First-principles data

compound & symmetry & system & functional & remark & result & lab value \\
\hline
BaCaF2 & R-3m & - & SevenNet-l3i5+D3(BJ) (machine-learned potential) & - & atomic volume 25.2 A^3/atom & - \\
LiCu₃TiTe₄ & P4̄3m & (111) in-plane biaxial strain of +4.5%, no out-of-plane cell relaxation & r2SCAN & - & static relative permittivity 9.8 & - \\
ordered NbAs₀.₁₂₅P₀.₈₇₅ & Cmm2 & (010) in-plane biaxial strain of +1.6%, no out-of-plane cell relaxation & PBEsol & without LO-TO splitting & top zone-centre optical mode 383 cm^-1 & - \\
Pt₅Au & P4/mmm & biaxially strained by +1.2% in the (001) plane & r2SCAN & - & N(E) within ~0.2 eV of EF 1.394 states/eV per atom; strain energy 2.171 meV/atom; average in-plane stress (tensile positive) 1.814 GPa & - \\
Mo₂IrRh & P4/mmm & biaxially strained by +0.8% in the (001) plane & MACE-MPA-0 (machine-learned potential) & - & strain energy 3.218 meV/atom; average in-plane stress (tensile positive) 4.333 GPa & - \\
TaNbCu₃In₃ & P4mm & - & PET-OMAD-S (machine-learned potential) & - & softest optical mode frequency at q = 0 (negative if unstable) 56.19 cm^-1 & - \\
antifluorite Na2Se & Fm-3m & - & PBEsol & - & calculated density 2.685 g/cc; average distance from each atom to its closest neighbor 2.928 angstrom; unit-cell parameter a 6.761 angstrom; mean nearest-neighbour (NN) distance of selenium for a coordination number of 8 2.928 angstrom & density = 2.62 g/cm³ (298 K), a = 6.81 Å (fluorite, X-ray diffraction) \\
ordered Ga₀.₈Al₀.₂N & I4̄ & - & r2SCAN & - & calculated density 5.585 g/cc; average distance from each atom to its closest neighbor 1.916 angstrom; unit-cell parameter a 7.070 angstrom; lattice parameter c 4.472 angstrom; average N-site bond length (4 nearest neighbors) 1.937 angstrom & - \\
half-Heusler TiNiGe & F4̄3m & - & PBEsol & - & VRH shear modulus G 91.02 GPa; isotropic Young's modulus in the Voigt–Reuss–Hill (VRH) scheme 229.8 GPa; C11 266.3 GPa; C12 108.5 GPa; C44 100.1 GPa; maximum phonon frequency at Γ (simulation cell) 300.5 cm^-1 & - \\
Fe₂Co & C2/m & - & PBEsol & - & magnetic moment per atom 2.29 μ_B/atom & - \\
InGa3Al2N6 & Pmm2 & - & r2SCAN & - & average electron effective mass 0.21 mₑ & - \\
MgZnO2 & P4/nmm & +1.5% uniaxial strain along [100] & PBEsol & - & theoretical minimum vertical band gap 2.881 eV & MgZnO2 (alloy, P63mc): band gap = 4.5 eV (film) \\
ilmenite NiTiO₃ & R3̄ & - & r2SCAN0 & not the ground state & theoretical energy gap 5.48 eV & - \\
Cd₂In₃AlO₈ & R3̄m & - & PBEsol & - & atomic volume 13.0 A^3/atom & - \\
Ca₂Pd₃Cu & R3̄m & keeping the Ca₂Pd₃Ag lattice & PBEsol & - & basal-plane resistivity due to electron-phonon scattering at 300 K 13.96 micro-ohm cm; phonon-limited resistivity along the c axis at 300 K 9.841 micro-ohm cm; electron-phonon coupling strength λ 0.180; electron mean free path λ (300 K) 13.50 nm & - \\
Ag₅Y & P4/mmm & keeping the Mg₅Y lattice & r2SCAN & - & average distance from each atom to its closest neighbor 3.112 angstrom; avg. 1NN shell distance (Ag site) 3.213 angstrom & - \\
ZrW₂SSe₅ & P3m1 & - & HSE06 & doubtful: it includes the strain energy of another functional's geometry & formation energy from the elements -0.67 eV/atom & - \\
ordered Ga₀.₄Al₀.₆P & C2 & - & PET-OMAD-S (machine-learned potential) & - & VRH shear modulus G 43.46 GPa; isotropic Young's modulus in the Voigt–Reuss–Hill (VRH) scheme 110.6 GPa; νH 0.272; empirically estimated Vickers hardness 6.562 GPa; polycrystalline P-wave velocity 6.731 km/s; vt (polycrystal) 3.765 km/s & - \\
Cd₄SSeTe₂ & R3m & (0001) in-plane biaxial strain of +1%, no out-of-plane cell relaxation & r2SCAN & without LO-TO splitting & top zone-centre optical mode 262 cm^-1 & - \\
KLaIn₂I₆ & R3 & - & evGW@r2SCAN & - & theoretical energy gap 4.82 eV & - \\
ScInN2 & Pmm2 & - & PET-OMat-S (machine-learned potential) & - & atomic volume 12.3 A^3/atom & - \\
Ta₂WB₂ & P4/mbm & - & PET-MAD-S 1.6 (machine-learned potential) & without LO-TO splitting & top zone-centre optical mode 589 cm^-1 & - \\
LuNbO₄ & F4̄3m & - & r2SCAN & - & softest optical mode frequency at q = 0 (negative if unstable) 47.62 cm^-1; mean electronic dielectric constant ε∞ 2.264; isotropically averaged refractive index n(λ → ∞) 1.505; Δn (ne − no) 0.000 & - \\
CsSrSb & P4/nmm & - & r2SCAN & - & average electron effective mass 0.24 mₑ & - \\
K₃Na₃Sb₂AsH₃ & R3 & - & DSH & - & theoretical energy gap 2.05 eV & - \\
Pt2Ni4Al3Ge3 & I4/mmm & - & PBEsol & - & atomic volume 12.9 A^3/atom & - \\
Ta₂O₅ & Pmmn & biaxially strained by -3% in the (001) plane & HSE06+BSE & - & exciton binding energy (lowest direct state) 0.958 eV; excitation energy of the lowest-lying bright excitonic state 4.346 eV; real part of the complex refractive index at 589 nm with excitonic effects 2.131 & unstrained Ta2O5 (phase not stated): refractive index = 2.28 (at 400 nm) \\
RhTaO₄ & I4₁md & - & MGGAC & - & theoretical minimum vertical band gap 1.807 eV & - \\
β-MoGe₂ & - & - & LDA & without LO-TO splitting & top zone-centre optical mode 267 cm^-1 & - \\
ordered MgS₀.₂₅Te₀.₇₅ & Pmn2₁ & - & PET-OMat-S (machine-learned potential) & - & atomic volume 31.2 A^3/atom & - \\
Ta₃NbVN₅ & P3m1 & - & HSE06 & - & theoretical energy gap 0.00 eV & - \\
AuMgBi & R3̄m & - & HSE06 & - & theoretical energy gap 0.00 eV & - \\